Simulation summary

compound; space group; system; measured; functional; remark; V/N [Å³/atom]
CeCoRhSiSn; Imm2, #44; -; -; GGA-PBEsol; -; 17.8
ordered AlP0.4As0.6; I-4m2, #119; -; -; GFN1-xTB (tight binding); -; 21.5
RbKCdTe; F-43m; -; -; r2SCAN meta-GGA; -; 38.6
TiTe3; P21/m; -; -; rev-vdW-DF2; -; 26.9
intermetallic Pt7Sn; Fm-3m, #225; -; -; OFR2; -; 15.6
V3Se4 (vanadium selenide); P-1, #2; -0.75% strain applied along the [001] axis; unstrained V3Se4 (C2/m): volume = 18.24 Å³/atom (diffraction); r2SCAN meta-GGA; doubtful: it relaxed to a cell whose proportions differ from the given one's by over 8%; 19.5
SrTiV2O8; P-3m1; -; -; r2SCAN meta-GGA; -; 14.6
intermetallic MnFe3; Pmma, #51; -; -; MEAM (force field); -; 11.8